At the DFT (r2SCAN) level, Zr₅HfC₆ (C2/m) shows a unit cell dimension a of 17.27 Å, a cell length b of 3.324 Å, a c of 5.755 Å, a crystal density of 7.536 g/cm3, an average distance from each atom to its closest neighbor of 2.343 Å and a lattice angle β of the conventional cell of 109.5 degrees.
According to DFT (PBEsol), Ni₂Co₃ (P4/mmm) (+2.25% biaxial strain in the (110) plane) has a unit cell dimension a of 2.429 Å, a c of 17.97 Å, a crystal density of 9.229 g/cm3, an average distance from each atom to its closest neighbor of 2.429 Å, a shortest Co–neighbor distance in the first coordination shell of 2.429 Å and a maximum first-shell bond length around cobalt of 2.526 Å.
At the DFT (r2SCAN) level, Ag₄Pd₂Ti (C2/m) (+1% uniaxial strain along [010]) shows a unit cell dimension a of 9.509 Å, a cell length b of 3.763 Å, a c of 6.430 Å, a crystal density of 10.05 g/cm3, an average distance from each atom to its closest neighbor of 2.720 Å and a shortest Pd–neighbor distance in the first coordination shell of 2.660 Å.
At the r²SCAN+D3(BJ) level, Mo₃ZrS₇Te (P3m1) shows a unit cell dimension a of 3.308 Å, a c of 25.00 Å, a crystal density of 5.122 g/cm3 and an average distance from each atom to its closest neighbor of 2.473 Å.
According to DFT (r2SCAN), NiCdC₂O₆ (R-3) has a unit cell dimension a of 4.757 Å, a c of 15.52 Å, a crystal density of 4.770 g/cm3 and an average distance from each atom to its closest neighbor of 1.465 Å.
At the DFT (r2SCAN) level, Pd₂As (Cmc2₁) (-1.2% biaxial strain in the (001) plane) shows a unit cell dimension a of 3.363 Å, a cell length b of 16.67 Å, a c of 6.649 Å, a crystal density of 10.26 g/cm3, an average distance from each atom to its closest neighbor of 2.526 Å and a shortest As–neighbor distance in the first coordination shell of 2.494 Å. Experiment gives Pd2As (Cmc21) a = 3.245, b = 16.844, c = 6.576 Å (diffraction, on the paper's own axes). Experiment gives unstrained Pd2As (palladoarsenide, P2/m) a density of 10.54 g/cm³ (X-ray density).
At the DFT (r2SCAN) level, AgIn5 (Cmmm) shows a unit cell dimension a of 4.548 Å, a cell length b of 14.06 Å, a c of 4.561 Å, a crystal density of 7.763 g/cm3, an average distance from each atom to its closest neighbor of 3.197 Å and a shortest Ag–neighbor distance in the first coordination shell of 3.192 Å.
According to DFT (r2SCAN), CaSrN₄ (C2) (at 2 GPa) has a unit cell dimension a of 6.392 Å, a cell length b of 3.997 Å, a c of 6.613 Å, a crystal density of 3.722 g/cm3, an average distance from each atom to its closest neighbor of 1.611 Å and a shortest N–neighbor distance in the first coordination shell of 1.235 Å.
According to DFT (PBEsol), Ru₂CoSb (Fm-3m) (+2% biaxial strain in the (111) plane) has a unit cell dimension a of 6.151 Å, a crystal density of 10.94 g/cm3, an average distance from each atom to its closest neighbor of 2.594 Å, a shortest Ru–neighbor distance in the first coordination shell of 2.588 Å, a maximum first-shell bond length around ruthenium of 2.688 Å and a strain perpendicular to the (111) plane of -1.536 %.
According to DFT (PBEsol), CrV₂TiN₄ (Cmmm) (remark: doubtful) has a unit cell dimension a of 5.767 Å, a cell length b of 8.251 Å, a c of 2.926 Å, a crystal density of 6.148 g/cm3 and an average distance from each atom to its closest neighbor of 2.045 Å.
At the DFT (PBEsol) level, PtMnSi₂ (P2₁) (no spin) shows a unit cell dimension a of 4.566 Å, a cell length b of 4.543 Å, a c of 4.976 Å, a crystal density of 9.853 g/cm3 and an average distance from each atom to its closest neighbor of 2.331 Å.
At the r²SCAN+D3(BJ) level, C3H6N8 (P-1) (at 1.5 GPa) shows a unit cell dimension a of 6.033 Å, a cell length b of 6.866 Å, a c of 7.791 Å, a crystal density of 1.915 g/cm3, an average distance from each atom to its closest neighbor of 1.165 Å and a shortest C–neighbor distance in the first coordination shell of 1.305 Å.
According to r²SCAN+D3(BJ), C₁₀H₈I₂N₂Pt (C2/c) (at 6 GPa) has a unit cell dimension a of 16.02 Å, a cell length b of 9.355 Å, a c of 6.585 Å, a crystal density of 4.252 g/cm3, an average distance from each atom to its closest neighbor of 1.295 Å and a shortest N–neighbor distance in the first coordination shell of 1.336 Å.
At the DFT (r2SCAN) level, AlIn₄AsSb₄ (R3m) (-0.5% biaxial strain in the (0001) plane) shows a unit cell dimension a of 4.503 Å, a c of 55.41 Å, a crystal density of 5.367 g/cm3, an average distance from each atom to its closest neighbor of 2.713 Å, a shortest As–neighbor distance in the first coordination shell of 2.459 Å and a maximum first-shell bond length around arsenic of 2.720 Å.
At the DFT (PBEsol) level, Bi₂Te₃ (bismuth telluride) (Fdd2) (+2% biaxial strain in the (100) plane) shows a unit cell dimension a of 13.17 Å, a cell length b of 14.32 Å, a c of 7.432 Å, a crystal density of 7.592 g/cm3, an average distance from each atom to its closest neighbor of 3.047 Å and a shortest Bi–neighbor distance in the first coordination shell of 3.009 Å. Experimentally, unstrained Bi2Te3 (tellurobismuthite, Bi2Te2S type, R-3m) has a density of 7.862 g/cm³ (298 K, X-ray diffraction).
According to DFT (PBEsol), Sn₄AlAg₃La₂ (P-4m2) has a unit cell dimension a of 4.546 Å, a c of 11.53 Å, a crystal density of 7.688 g/cm3 and an average distance from each atom to its closest neighbor of 2.842 Å.
At the DFT (r2SCAN) level, NiNbGe (Pnma) (+1% biaxial strain in the (001) plane) shows a unit cell dimension a of 6.357 Å, a cell length b of 3.792 Å, a c of 7.105 Å, a crystal density of 8.695 g/cm3, an average distance from each atom to its closest neighbor of 2.451 Å and a shortest Nb–neighbor distance in the first coordination shell of 2.684 Å.
According to hybrid DFT (HSE06), Zn₃Hg₃S₄Se₂ (P3m1) (-0.75% uniaxial strain along [11-20]) has a unit cell dimension a of 4.064 Å, a c of 20.18 Å, a crystal density of 6.269 g/cm3, an average distance from each atom to its closest neighbor of 2.455 Å, a shortest Zn–neighbor distance in the first coordination shell of 2.335 Å and a maximum first-shell bond length around zinc of 2.481 Å.
According to DFT (r2SCAN), TcSr₂O₄ (I4/mmm) has a unit cell dimension a of 3.850 Å, a c of 12.95 Å, a crystal density of 5.835 g/cm3 and an average distance from each atom to its closest neighbor of 2.124 Å. As measured, TcSr2O4 (I4/mmm) has a = 3.902, c = 12.72 Å (X-ray powder diffraction).
According to r²SCAN+D3(BJ), C10H4N2S2 (P21/c) has a unit cell dimension a of 3.818 Å, a cell length b of 9.744 Å, a c of 11.79 Å, a crystal density of 1.639 g/cm3, an average distance from each atom to its closest neighbor of 1.238 Å and a lattice angle β of the conventional cell of 92.39 degrees. When C10H4N2S2 (P21/c) is measured, a = 3.908, b = 9.883, c = 12.009 Å (single crystal, 293 K, single-crystal X-ray diffraction, on the paper's own axes).
At the DFT (r2SCAN) level, Al₅NbTi₆ (Cmmm) (+1.6% biaxial strain in the (010) plane) shows a unit cell dimension a of 4.594 Å, a cell length b of 13.49 Å, a c of 6.444 Å, a crystal density of 4.282 g/cm3, an average distance from each atom to its closest neighbor of 2.722 Å and a shortest Ti–neighbor distance in the first coordination shell of 2.682 Å.
At the DFT (r2SCAN) level, Fe2AlB2 (Cmmm) (+2.4% uniaxial strain along [100]) shows a unit cell dimension a of 2.961 Å, a cell length b of 10.88 Å, a c of 2.848 Å, a crystal density of 5.803 g/cm3, an average distance from each atom to its closest neighbor of 2.008 Å and a shortest B–neighbor distance in the first coordination shell of 1.759 Å. Measurements on Fe2AlB2 (Cmmm) find a = 2.926, b = 11.032, c = 2.868 Å (powder XRD, on the paper's own axes).
According to DFT (r2SCAN), Cr₃V₅ (P4/mmm) (+1% uniaxial strain along [110]) has a unit cell dimension a of 2.911 Å, a c of 11.73 Å, a crystal density of 6.861 g/cm3, an average distance from each atom to its closest neighbor of 2.475 Å, a shortest V–neighbor distance in the first coordination shell of 2.463 Å and a maximum first-shell bond length around vanadium of 3.018 Å.
At the DFT (PBEsol) level, VMnIrRh (Pmmm) (remark: doubtful) shows a unit cell dimension a of 3.622 Å, a cell length b of 3.769 Å, a c of 3.785 Å, a crystal density of 12.89 g/cm3 and an average distance from each atom to its closest neighbor of 2.614 Å.
According to DFT (PBEsol), Pb₃Al₂La₂Ge (P3m1) (+1.6% uniaxial strain along [11-20]) has a unit cell dimension a of 4.828 Å, a c of 10.80 Å, a crystal density of 7.717 g/cm3, an average distance from each atom to its closest neighbor of 2.930 Å, a shortest Pb–neighbor distance in the first coordination shell of 2.804 Å and a maximum first-shell bond length around lead of 2.867 Å.
According to DFT (r2SCAN), rhombohedral KO₃I has a unit cell dimension a of 6.233 Å and a crystal density of 4.031 g/cm3. In the lab, KO3I (P1) shows a density of 3.89 g/cm³ (298 K).
According to r²SCAN+D3(BJ), In₂SeS (R3m) has a unit cell dimension a of 3.948 Å, a c of 24.86 Å, a crystal density of 5.058 g/cm3 and an average distance from each atom to its closest neighbor of 2.583 Å.
At the DFT (r2SCAN) level, SnBi₃Ag₁₂ (P4/mmm) (remark: doubtful: the k-mesh, or the interpolation on it, may be too coarse) shows a unit cell dimension a of 4.355 Å and a c of 16.90 Å.
At the hybrid DFT (HSE06) level, Ba2Bi2O5 (Ima2) (-1.5% biaxial strain in the (001) plane) shows a unit cell dimension a of 15.77 Å, a cell length b of 6.481 Å, a c of 6.840 Å, a crystal density of 7.341 g/cm3, an average distance from each atom to its closest neighbor of 2.192 Å and a shortest Bi–neighbor distance in the first coordination shell of 2.040 Å.
According to DFT (r2SCAN), AlIn₅P₅Sb (Pmm2) (+1% uniaxial strain along [100]) has a unit cell dimension a of 4.240 Å, a cell length b of 4.198 Å, a c of 17.70 Å, a crystal density of 4.627 g/cm3, an average distance from each atom to its closest neighbor of 2.547 Å and a shortest Al–neighbor distance in the first coordination shell of 2.426 Å.
At the DFT (r2SCAN) level, Al₅MoTi₆ (Cmmm) shows a unit cell dimension a of 4.518 Å, a cell length b of 13.55 Å, a c of 6.247 Å, a crystal density of 4.499 g/cm3 and an average distance from each atom to its closest neighbor of 2.711 Å.
At the r²SCAN+rVV10 level, Pb₂SBr₂ (R-3m) shows a unit cell dimension a of 4.286 Å, a c of 29.52 Å, a crystal density of 6.431 g/cm3 and an average distance from each atom to its closest neighbor of 3.009 Å.